CuNi2Sb2O6(OH)4 in P21/c, #14 was studied in DFT (r2SCAN), where its mass density equals 5.77 g/cc, its formation energy with respect to competing phases equals 23 meV/atom and its atomization energy per atom equals 4.18 eV/atom.
Within DFT (r2SCAN), KPt6TlB2 in P6/mmm is found to have a volume of 15.6 Å³/atom.
Within DFT (r2SCAN), intermetallic Cr3Pt in Cmcm, #63 is found to have a magnetic moment per atom of 0.89 μ_B/atom.
Within DFT-PBE, Cs2S (cesium sulfide) in Fm-3m, #225 is found to have a volume of 46.3 Å³/atom. When Cs2S (Pnma) is measured, the volume is 39.93 Å³/atom (diffraction).
Within DFT (r2SCAN), MoMn in Pm-3m is found to have a magnetic moment per atom of 0.71 μ_B/atom.
Within DFT (r2SCAN), TlGeCl3 in P63, #173 is found to have a mass density of 4.04 g/cc and an atomization energy per atom of 2.99 eV/atom.
Within DFT (r2SCAN), Ca2MnVO6 (calcium manganese vanadium oxide) in P21/c, #14 is found to have a mass density of 4.50 g/cc, a formation energy with respect to competing phases of 47 meV/atom, an atomization energy per atom of 5.74 eV/atom and a DOS(EF) of 0.26 per eV per atom.
Within DFT (r2SCAN), NaMn2AcO6 (sodium manganese actinium oxide) in Fm-3m, #225 is found to have a bulk modulus B0 of 199 GPa.
NaAlS2 (sodium aluminum sulfide) in R-3m, #166 (compare: structure) was studied in DFT-PBEsol, where its volume calculated with the PBEsol functional equals 17.75 Å³/atom and its PBEsol formation energy equals -1.225 eV/atom.
Within r²SCAN+rVV10, Mn(OH)3 in Cc, #9 is found to have a mass density of 3.42 g/cc, a formation energy with respect to competing phases of 28 meV/atom and an atomization energy per atom of 4.15 eV/atom.
Within DFT-PBE, MgPtSi (magnesium platinum silicide) in Pnma, #62 is found to have a mass density of 8.37 g/cc, a formation energy with respect to competing phases of -69 meV/atom, an atomization energy per atom of 4.59 eV/atom and a DOS(EF) of 0.29 per eV per atom.
RbMgAs in P4/nmm was studied in HSEsol, where its calculated direct gap Eg^dir equals 1.88 eV, its mass density equals 3.66 g/cc and its formation energy with respect to competing phases equals -118 meV/atom.
Within r²SCAN+U, K2MnPdCl6 (potassium manganese palladium chloride) in P21/c, #14 is found to have a formation energy of -1.56 eV/atom.
K2NaSb in Fm-3m was studied in r²SCAN+rVV10, where its formation energy equals -0.43 eV/atom.
Within DFT (r2SCAN), beta-Cu(HCO2)2 is found to have a volume of 11.1 Å³/atom.
Within DFT-PBE, BaVO2N in Cmc21, #36 is found to have a formation energy of -2.20 eV/atom.